Calculated properties

compound & space group & case & measured & functional & atomic volume [Å³/atom] \\
\hline
ordered MoS0.25Se1.75 & P3m1, No. 156 & - & - & PBE+D3(BJ) & 19.4 \\
NiAgCuIn & Pmmm & - & - & AM05 & 14.5 \\
HgCdSeTe & R3m, No. 160 & - & - & DFT (PBE) & 33.5 \\
B2 MnRh & - & - & volume 14.10 Å³/atom (diffraction) & optB88-vdW & 13.8 \\
ordered W3Ga0.5Al0.5 & Pm-3, No. 200 & -2.4% uniaxial strain along [110] & - & PET-MAD-S 1.6 (machine-learned potential) & 15.2 \\
vanadyl molybdate & P4/n, No. 85 & - & volume 13.30 Å³/atom (diffraction) & rev-vdW-DF2 & 13.4 \\
BiNbSe4 & P-6m2, No. 187 & - & - & PBE+D3(BJ) & 24.1 \\
Cs2MnCuI6 & P-3m1, No. 164 & - & - & PET-OMat-S (machine-learned potential) & 40.1 \\